Crystal & Space group & System & Method & Remark & Result & experiment \\
\hline
CHfN2Ti2 & P-3m1 & substitutional Bi impurity at the Ti site, 1 of 8 replaced & DFT (r2SCAN) & - & density of states within about 0.4 eV of the Fermi level 0.304 states/eV per atom & - \\
NbMoS3Se & P3m1 & As substituting for Se, 1 in 4 & DFT-LDA & - & density of states within about 0.4 eV of the Fermi level 0.410 states/eV per atom & - \\
GeNa6Se & P-6m2 & neutral Na vacancy (9-fold site), 24-atom simulation cell & PW91 & - & density of states within about 0.4 eV of the Fermi level 0.301 states/eV per atom & - \\
IrMoO5 & Amm2 & neutral Mo vacancy, biaxial ε∥ = +1.2%, (001) plane in the ordered lattice's basis, cell size 28 atoms & DFT (PBEsol) & - & density of states within about 0.4 eV of the Fermi level 0.484 states/eV per atom & - \\
AuIn2Sn2 & C222 & substitutional As impurity at the In site (site 2 of 2), doped with 8.33% arsenic & DFT (PBEsol) & - & density of states within about 0.4 eV of the Fermi level 0.411 states/eV per atom & - \\
Fe2Ni4PdPt & Pmm2 & - & DFT-LDA & - & density of states within about 0.4 eV of the Fermi level 0.971 states/eV per atom; spin polarisation near the Fermi level -55.78 %; largest spin moment on one atom 2.951 μB & - \\
NbSSe & P-6m2 & neutral S on the Se site, 24-atom simulation cell & DFT-LDA & doubtful & density of states within about 0.4 eV of the Fermi level 0.701 states/eV per atom & - \\
epsilon-dititanium nitride & - & neutral O interstitial, 24-atom simulation cell & PBE+U & - & density of states within about 0.4 eV of the Fermi level 0.443 states/eV per atom & - \\
Hf2N3Ti & I4/mmm & substitutional Sn impurity at the Hf site, 1 of 10 replaced & DFT (PBE) & - & density of states within about 0.4 eV of the Fermi level 0.369 states/eV per atom & - \\
dicopper antimonide (Cu2Sb) & P4/nmm & substitutional Ag impurity at the Cu site (12-fold site), doped at 1 in 16, biaxially strained by -1.5% in the (001) plane & r²SCAN+rVV10 & - & density of states within about 0.4 eV of the Fermi level 0.289 states/eV per atom & - \\
HfTi2C3 & P-3m1 & - & AM05 & - & density of states within about 0.4 eV of the Fermi level 0.159 states/eV per atom & - \\
awaruite (FeNi3) & - & - & DFT-LDA & - & density of states within about 0.4 eV of the Fermi level 0.903 states/eV per atom; spin polarisation near the Fermi level -55.99 %; largest spin moment on one atom 2.822 μB & ordered moment = 2.75 μB (for Fe, neutron diffraction) \\